Computed values

At the PBEsol level, Al5NAs4 [R3m] shows a lowest zone-center optical phonon frequency (negative if imaginary) of 47.27 cm^-1. According to PBEsol, Hf2ZrTiO8 [P-42m] (+0.75% uniaxial strain along [100]) has a lattice constant c of 5.027 angstrom, a mass density of 8.123 g/cm^3, an avg. NN distance r_NN of 1.988 angstrom, a shortest Ti–X distance (X in the first shell) of 1.861 angstrom, a first-shell Ti bond distance (max.) of 1.861 angstrom and an avg. transverse strain ε_T of -0.204 %. According to r2SCAN, Y3AlN4 [R-3m] has a cell volume per atom of 13.0 Å3/atom. According to PBE, Sc3Al5N8 [Cm] (on the lattice of Ga3Al5N8) has a CBM effective mass of 1.00 m0. At the r2SCAN level, wurtzite gallium(III) nitride [P63mc] (-0.75% biaxial strain in the (0001) plane) shows a cell volume per atom of 11.6 Å3/atom. In the lab, unstrained GaN (P63mc) shows a volume of 11.52 Å³/atom (diffraction). At the RPBE level, TaVC2 [P-6m2] (remark: doubtful) shows an average v_F of 3.459 10⁵ m/s. At the PBEsol level, bcc molybdenum shows a cell volume per atom of 15.3 Å3/atom. In experiments on it, the volume is 15.59 Å³/atom (diffraction). According to PBE, CoZrP2 [P4/nmm] (+1% uniaxial strain along [001]) has an avg. transverse strain ε_T of -0.264 %. At the PBEsol level, InAlN2 [P3m1] (on the lattice of InGaN2) shows an avg. NN distance r_NN of 1.976 angstrom and an avg. NN distance at the Al site (4 neighbors) of 1.982 angstrom. At the PBE level, NdMn2Ge9 [C2/c] (remark: 4f levels left out) shows a calculated band gap on the k-point mesh, which may exceed the true gap (0 if below 0.1 eV) of 0.00 eV. At the r2SCAN level, Sr2InVO6 [P4/mmm] (on the lattice of Ba2InVO6) shows an avg. NN distance r_NN of 2.134 angstrom and an avg. NN distance at the Sr site (12 neighbors) of 2.896 angstrom. At the r2SCAN level, Mg2ZrSnO6 [P4/mmm] shows a CBM effective mass of 0.31 m0. At the PBE level, CrB-type calcium monosilicide [Cmcm] (remark: doubtful) shows an average v_F of 3.488 10⁵ m/s. At the SevenNet-0 (machine-learned potential) level, CoPdGeSi [Pmn21] (remark: doubtful: it relaxed to a cell whose proportions differ from the given one's by over 8%) shows a polycrystalline shear modulus in the Voigt-Reuss-Hill approximation of 37.63 GPa, an E_VRH of 104.4 GPa, a Voigt-Reuss-Hill Poisson ratio ν_VRH of 0.387, a longitudinal wave velocity of the polycrystalline aggregate of 5.081 km s⁻¹, a polycrystalline shear wave velocity of 2.179 km s⁻¹ and a Debye temperature derived from elastic moduli of 304.6 K. At the r2SCAN+D4 level, In3Sb2As [I-4m2] shows a formation enthalpy of -0.25 eV atom⁻¹. At the PBE level, GeTiO4 [Cmmm] shows a mass density of 4.980 g/cm^3, an avg. NN distance r_NN of 1.930 angstrom, a unit-cell parameter a of 6.478 angstrom, a unit-cell parameter b of 6.505 angstrom, a lattice constant c of 2.920 angstrom and an avg. NN distance at the Ti site (6 neighbors) of 1.968 angstrom. At the PBE level, In3Sc2N5 [R-3m] shows a CBM effective mass of 0.17 m0. According to r2SCAN, cadmium metastannate [C2/m] has a unit-cell parameter a of 12.10 angstrom, a unit-cell parameter b of 3.256 angstrom, a lattice constant c of 7.271 angstrom, a mass density of 6.766 g/cm^3, an avg. NN distance r_NN of 2.055 angstrom and a β (conventional cell) of 106.9 °. Measurements on CdSnO3 (perovskite type, Pnma) find a density of 7.615 g/cm³ (X-ray cell volume). According to PBE, rock-salt sodium fluoride has a static dielectric constant ε_0 of 5.2. Experimentally, it has a static permittivity of 5.1 (NaCl structure, single crystal, 298 K). According to PBEsol, TaTiSi2 [R-3m] (-3% biaxial strain in the (0001) plane, other dimensions held) has an avg. NN distance r_NN of 2.472 angstrom, a shortest Ti–X distance (X in the first shell) of 2.458 angstrom and a first-shell Ti bond distance (max.) of 2.458 angstrom. According to AM05, BaPbZr2O6 [Amm2] (+4.5% biaxial strain in the (001) plane) has a CBM effective mass of 0.73 m0. At the PBEsol level, Hf2Ti5N7 [C2/m] (C2/m order with 48% unlike pairs) shows a cell volume per atom of 10.0 Å3/atom. At the PBEsol level, Cd2ZnTe3 [Imm2] (-3% biaxial strain in the (010) plane) shows a calculated minimum vertical band gap of 0.692 eV. According to PBEsol, GeSi3O8 [C2/m] (at 4 GPa) has a m_h* (harmonic average over directions) of 1.216 m0.